HSE06 run on BiClF2 (No. 11) finished: theoretical direct band gap = 5.06 eV
HSE06 run on BaTe4O9 (No. 15) finished: theoretical direct band gap = 4.42 eV
HSE06 run on huntite-type SmGa3(BO3)4 (remark: 4f levels left out) finished: theoretical direct band gap = 6.93 eV
r2SCAN run on KYGeS4 (No. 4) finished: theoretical direct band gap = 2.90 eV [lab value: band gap 3.15 eV]
HSE06 run on Cu2CdSnTe2S2 (C2) finished: theoretical direct band gap = 0.91 eV
HSE06 run on zinc-blende BeSe finished: theoretical direct band gap = 5.34 eV [lab value: smallest direct gap 5.5 eV (zincblende, direct gap at zone centre)]
HSE06+D3 run on As2S3 (No. 14) finished: theoretical direct band gap = 2.75 eV, ρ_calc = 3.75 g/cm³, E_hull (compound itself excluded from the hull) = -30 meV/atom [lab value: density 3.49 g/cm³ (auripigment (orpiment)); As2S3 (phase not stated): smallest direct gap 2.8 eV (single crystal, absorption)]
HSE06 run on Ba6HfO8 (No. 225) finished: theoretical direct band gap = 3.81 eV, theoretical band-gap energy (incl. SOC) = 3.74 eV
HSE06 run on Na2HgO2 (No. 139) finished: theoretical direct band gap = 2.99 eV, theoretical band-gap energy (incl. SOC) = 2.82 eV
HSE06 run on PON (No. 9) finished: theoretical direct band gap = 7.36 eV
HSE06 run on BeAl2SiN4 (No. 82) finished: theoretical direct band gap = 4.68 eV, ρ_calc = 3.28 g/cm³
HSE06 run on ScGaN2 (Pmc21) finished: theoretical direct band gap = 3.76 eV, ρ_calc = 4.64 g/cm³, E_hull (compound itself excluded from the hull) = 197 meV/atom
HSEsol run on LiGaSi (F-43m) finished: theoretical direct band gap = 1.77 eV, ρ_calc = 3.52 g/cm³, E_hull (compound itself excluded from the hull) = 21 meV/atom
HSE06+D3 run on GeIBr (No. 166) finished: theoretical direct band gap = 2.81 eV, theoretical band-gap energy (incl. SOC) = 2.67 eV, ρ_calc = 4.94 g/cm³, E_hull (compound itself excluded from the hull) = 13 meV/atom
HSE06 run on Ac2O3 (P-3m1) finished: theoretical direct band gap = 5.21 eV, theoretical band-gap energy (incl. SOC) = 4.80 eV
HSE06 run on Cd2ZnSe3 (No. 36) finished: theoretical direct band gap = 1.82 eV [lab value: Cd2ZnSe3 (alloy, P63mc): band gap 1.99 eV (295 K, photoluminescence)]